SevenNet-0 (machine-learned potential) run on RuCo3Al4 [P4/mmm, #123] finished: V/N = 12 Å³ per atom
DFT (LDA) run on alpha-SnO finished: V/N = 17 Å³ per atom; vs measured: volume = 17.48 Å³/atom (diffraction)
PET-OMat-S (machine-learned potential) run on Ge5C3 [Cm, #8] finished: V/N = 15 Å³ per atom
DFT (PBEsol) run on Ta2W2CN3 [P3m1, #156] finished: V/N = 10 Å³ per atom
MACE-MPA-0+D3(BJ) (machine-learned potential) run on HfTiO4 [I41md, #109] finished: V/N = 11 Å³ per atom
MACE-MPA-0 (machine-learned potential) run on Ba2TiSnO6 [P4/mmm, #123] finished: V/N = 14 Å³ per atom
DFT (r2SCAN) run on ZnCdO2 [P4/mmm, #123] finished: V/N = 12 Å³ per atom
DFT (PBE) run on rock-salt ZrC [Fm-3m] finished: V/N = 13 Å³ per atom; vs measured: volume = 12.98 Å³/atom (298 K, diffraction)
DFT (PBE) run on Al2BN3 [Cmc21, #36] finished: V/N = 9 Å³ per atom
DFT (LDA) run on Ti3NiSi4 [Pm, #6] finished: V/N = 13 Å³ per atom
DFT (PBE) run on MnCoSn2O6 [R3] (remark: not the ground state) finished: V/N = 12 Å³ per atom
DFT (PBEsol) run on KYS2 [R-3m] finished: V/N = 25 Å³ per atom; vs measured: volume = 25.54 Å³/atom (293 K, diffraction)
DFT (PBE) run on Li4SO3 [P3m1, #156] finished: V/N = 10 Å³ per atom
DFT (r2SCAN) run on Mg4SiGe [P4/mmm] finished: V/N = 21 Å³ per atom
revPBE run on SrZn2AsSb [P3m1, #156] finished: V/N = 27 Å³ per atom
PET-MAD-S 1.6 (machine-learned potential) run on Mg2Si [Fm-3m, #225] finished: V/N = 21 Å³ per atom; vs measured: volume = 21.22 Å³/atom (diffraction)